Calculated properties

Q: What does DFT (PBEsol) give for the (001) facet of Ti6CoCu5 [C2/m, #12] (12.6 Å thick film)?
A: The calculated band gap is 0.00 eV.

Task: estimate the PET-OMat-S+D3(BJ) (machine-learned potential) result for a neutral P-on-Ga antisite (site 1 of 2) in In3Ga2Al3P8 [Pm] (32-atom cell, from the pure elements).
Answer: defect formation energy 2.31 eV

Task: estimate the r2SCAN meta-GGA result for Zr substituting for Hf (site 4 of 4) in Hf7TiC8 [C2/m] (1 in 14).
Answer: substitution energy 0.21 eV

Q: What does r2SCAN+D3(BJ) give for Lu substituting for Sc in delafossite ScCuO2 [R-3m] (1 in 7)?
A: The calculated widest gap near the Fermi level is 2.520 eV and the calculated gap between filled and empty levels is 2.520 eV.
Experiment gives undoped ScCuO2 (3-layer polytype, R-3m) an optical gap of 3.88 eV (powder, UV-vis absorption spectra).

Task: estimate the r2SCAN meta-GGA result for the (001) facet of TaRhP [Pnma, #62] (7.1 Å thick film).
Answer: mean distance to the nearest neighbour 2.422 Å, distance between the film's outermost nuclei 5.651 Å and shortest distance between two atoms 2.293 Å

Task: estimate the HISS result for Mg2WRh3 [P4/mmm, #123].
Answer: density of states within about 0.4 eV of the Fermi level 0.432 states/eV per atom

Task: estimate the r2SCAN+D3(BJ) result for a N dopant on a S site (site 2 of 3) in Zr2TiS6 [P-3m1, #164] (1 out of 24).
Answer: lattice constant a 3.578 Å, lattice constant c 17.15 Å, mean distance from the doped site to its 3 nearest neighbours 2.063 Å and change in volume per atom -2.004 %

Task: estimate the HSE06 hybrid DFT result for Sr2FeTaO6 [Fm-3m, #225] (remark: not the ground state).
Answer: calculated widest gap near the Fermi level 2.867 eV, calculated gap between filled and empty levels 2.867 eV and largest spin moment on one atom 4.196 μB
In the lab, Sr2FeTaO6 (alloy, Pnma) shows a band gap of 2.08 eV (nanostructure, diffuse reflectance).

Q: What does DFT-LDA give for a Pb dopant on an Al site in K3AlO3 [C2/m, #12] (1 out of 4) (remark: doubtful: it includes the strain energy of another functional's geometry)?
A: The substitution energy is 6.23 eV.

Task: estimate the HSEsol result for an As dopant on a Te site (next to 2 Ba and 2 La) in BaLa2Te4 [Cmcm, #63] (1 out of 16).
Answer: calculated widest gap near the Fermi level 0.720 eV, calculated gap between filled and empty levels 0.720 eV, net spin moment of the cell 1 μB and largest spin moment on one atom 0.560 μB

Q: What does AM05 give for a N dopant on a Se site (6-fold site) in Ti3Se4 [P63/m, #176] (12.5% N doping)?
A: The density of states within about 0.4 eV of the Fermi level is 0.658 states/eV per atom.

Task: estimate the HISS result for SrPd4Si4 [I4/m, #87].
Answer: density of states within about 0.2 eV of the Fermi level 0.095 states/eV per atom

Q: What does r2SCAN+D3(BJ) give for TaVPt2 [C2/m, #12]?
A: The energy of formation is -0.64 eV per atom.

Task: estimate the HSE06 hybrid DFT result for a slab cut parallel to the (001) plane of TiPdP (with a thickness of about 11 Å, orientation given in the ordered crystal's own axes).
Answer: density of states within about 0.2 eV of the Fermi level 0.520 states/eV per atom

Task: estimate the r2SCAN+D4+SOC result for the (001) facet of CuIn2Sb2 [P21/c, #14] (8.4 Å thick film) (remark: doubtful: it includes the strain energy of another functional's geometry).
Answer: surface energy 0.50 J/m²

Q: What does rVV10 give for a free-standing 2D crystal of PtTeSe4 [P-1, #2] (2-layer) (remark: doubtful)?
A: The mean electron mass is 0.43 electron masses.